First-principles data

According to GGA-PBE, TiSnBa2O6 (#123) (+1% strain applied along the [100] axis) has a unit-cell parameter c of 8.177 Å, a crystallographic density D_x of 6.382 g cm⁻³, an average nearest-neighbor distance ⟨d_NN⟩ of 2.192 Å, a shortest Ti nearest-neighbour distance of 1.964 Å, a distance from Ti to its farthest first-shell neighbor of 2.080 Å and a ⟨ε_⊥⟩ of -0.249 %.
According to GGA-PBE, SrCaZrTiO6 (P4/n) (+2.4% uniaxial strain along [110]) has a unit-cell parameter c of 8.073 Å, a crystallographic density D_x of 4.631 g cm⁻³, an average nearest-neighbor distance ⟨d_NN⟩ of 2.100 Å, a shortest Sr nearest-neighbour distance of 2.599 Å, a distance from Sr to its farthest first-shell neighbor of 2.844 Å and a ⟨ε_⊥⟩ of -0.475 %.
According to GGA-PBEsol, PdLi (#187) ((10-10)-plane biaxial strain: -1.5%) has a unit-cell parameter c of 4.080 Å, a crystallographic density D_x of 7.120 g cm⁻³, an average nearest-neighbor distance ⟨d_NN⟩ of 2.568 Å, a shortest Pd nearest-neighbour distance of 2.568 Å, a distance from Pd to its farthest first-shell neighbor of 2.753 Å and an out-of-plane strain normal to (10-10) of 1.063 %. Measurements on unstrained PdLi (P-6m2) find a = 2.767, c = 4.149 Å (diffraction).
According to DFT-LDA, KHF2 (#140) (+0.75% strain applied along the [100] axis) has a unit-cell parameter c of 6.494 Å, a crystallographic density D_x of 2.665 g cm⁻³, an average nearest-neighbor distance ⟨d_NN⟩ of 1.519 Å, a shortest F nearest-neighbour distance of 1.144 Å, a distance from F to its farthest first-shell neighbor of 1.144 Å and a ⟨ε_⊥⟩ of -0.247 %. Experimentally, unstrained KHF2 (tetragonal, I4/mcm) has a = 5.67, c = 6.81 Å. Experimentally, unstrained KHF2 (α, I4/mcm) has a density of 2.37 g/cm³ (relative density).